* Sn2PdAg3Zr2 in Pn-3m: HISS DOS within ~0.4 eV of EF 0.337 states/eV per atom
* K2Hf2Br5Cl in Amm2: DFT (PBEsol) E_form -1.40 eV per atom
* RuSrTeO6 in P312, neutral point defect V_O, 27-atom cell: HSE06 hybrid DFT calculated largest eigenvalue gap in the neighborhood of the Fermi level 1.944 eV, calculated HOMO-LUMO energy gap ΔEHL 1.944 eV, total spin magnetic moment of the cell 6 μB, maximum spin magnetic moment on a single atom 1.290 μB
* FeNb5 in C2/m: HSE06 hybrid DFT calculated bandgap 0.00 eV
* Ca2Rh3Zn in R-3m, Li substituting for Zn, 1 in 4: DFT (PBEsol) DOS within ~0.4 eV of EF 0.899 states/eV per atom
* Pd3Zr in I4/mmm, (100) face, 5.9 Å film: r2SCAN+rVV10 (remark: doubtful: it includes the strain energy of another functional's geometry) E_surf 2.32 J/m²
* Ni6GeTe2 in I4mm, (100) surface, 5.5 Å film: HSE06 hybrid DFT electron work function 4.67 eV
* Ni12FeMn3 in Cmmm, neutral point defect V_Ni (site 4 of 5), 32-atom cell, from the pure elements: r2SCAN+rVV10 energy of formation 2.25 eV
* ScZrP2 in R-3m, (11-20) surface, 3.7 Å film: r2SCAN meta-GGA electron work function 3.66 eV
* B2 HgCa, (110) face, 10.5 Å film: rev-vdW-DF2 electron work function 3.33 eV
* ZrTiI4, neutral Zr vacancy in a sheet, 36-atom cell: r2SCAN+D3(BJ)-ATM valence band maximum below the vacuum level 4.45 eV
* BiPd4As3 in Imm2, (010) face, 12.0 Å film: optB88-vdW (remark: doubtful: it includes the strain energy of another functional's geometry) E_surf 1.10 J/m²
* FeRh2Ge in I4/mmm, (100) surface, 4.0 Å film: PBEsol+SOC electron work function 4.73 eV
* TiO2-II: HSE06 hybrid DFT calculated bandgap 4.13 eV; vs experimental value: TiO2 (Pbcn): band gap = 3.18 eV (powder, nanostructure, valence-loss EELS and UV-VIS diffuse reflectance)
* Cu2NiPt in I-4m2: PBEsol+DMFT largest long-lived d-shell local moment in the paramagnetic state 0.373 μB, largest instantaneous d-electron local moment 1.025 μB
* Sn2CoZr6 in P-62m, neutral point defect V_Sn, 27-atom cell, from the pure elements: DFT (PBEsol) energy of formation 3.45 eV
* ThCs2I6 in P-3m1: HISS calculated minimum direct energy gap 4.348 eV
* ordered W0.75Mo0.25Ge0.5Si1.5 in C2/m, point defect Al_Ge, 16.7% Al: DFT (PBEsol) DOS within ~0.4 eV of EF 0.187 states/eV per atom
* Mo2W3Ta2 in R-3m, (0001) face, 12.9 Å film: DFT-LDA electron work function 3.89 eV
* VNbO5 in Pnma, point defect Zr_V, 1 in 4: vdW-DF-C09 calculated largest eigenvalue gap in the neighborhood of the Fermi level 1.943 eV, calculated HOMO-LUMO energy gap ΔEHL 0.000 eV
* Pd8Si2S in P-1, neutral point defect V_Si, 33-atom cell, from the pure elements: r2SCAN meta-GGA energy of formation 2.73 eV
* Cs2PaF7 in C2/c, (001) surface, 7.0 Å film: HISS calculated bandgap 7.64 eV
* BiScO3 in P21/c, (001) face, 15.0 Å film: r2SCAN meta-GGA valence band maximum below the vacuum level 5.61 eV
* Co3Si in Cmcm, (010) face, 11.0 Å film: CHGNet 0.3.0 (machine-learned potential) E_surf 1.49 J/m²
* GaZnHf4 in P4/mcc, (101) face, 6.1 Å film: rev-vdW-DF2 DOS within ~0.2 eV of EF 1.030 states/eV per atom
* W7V in P4/mmm, neutral point defect Vac_W (site 2 of 4), 32-atom cell: r2SCAN+SOC DOS within ~0.4 eV of EF 0.447 states/eV per atom
* Ga4NiRh2La in R-3m: r2SCAN meta-GGA DOS within ~0.2 eV of EF 0.438 states/eV per atom
* Cu4Zn5 in I4/mmm, (100) surface, 7.9 Å film: SevenNet-l3i5 (machine-learned potential) E_surf 1.52 J/m²
* Ga2MgSiN4 in I-42m, point defect Ge_Ga, 1 in 10: DFT-LDA calculated largest eigenvalue gap in the neighborhood of the Fermi level 2.671 eV, calculated HOMO-LUMO energy gap ΔEHL 0.000 eV
* TaSe2 in P-6m2, Pt substituting for Ta (site 1 of 3), 1 in 16: TM (remark: doubtful: the cells may differ in a second way, such as a distortion that only some of them made, so their differences needn't come from the stated change) DOS within ~0.4 eV of EF 0.526 states/eV per atom
* IrZnGa4 in I4/mcm, neutral Ir vacancy, 24-atom cell, from the pure elements: r2SCAN+SOC energy of formation 2.17 eV
* Cu2ScO4 in C2/c, point defect Lu_Sc, 1 in 4: r2SCAN meta-GGA (remark: doubtful: the cells may differ in a second way, such as a distortion that only some of them made, so their differences needn't come from the stated change) DOS within ~0.4 eV of EF 0.195 states/eV per atom, spin polarization near EF 47.50 %, maximum spin magnetic moment on a single atom 0.574 μB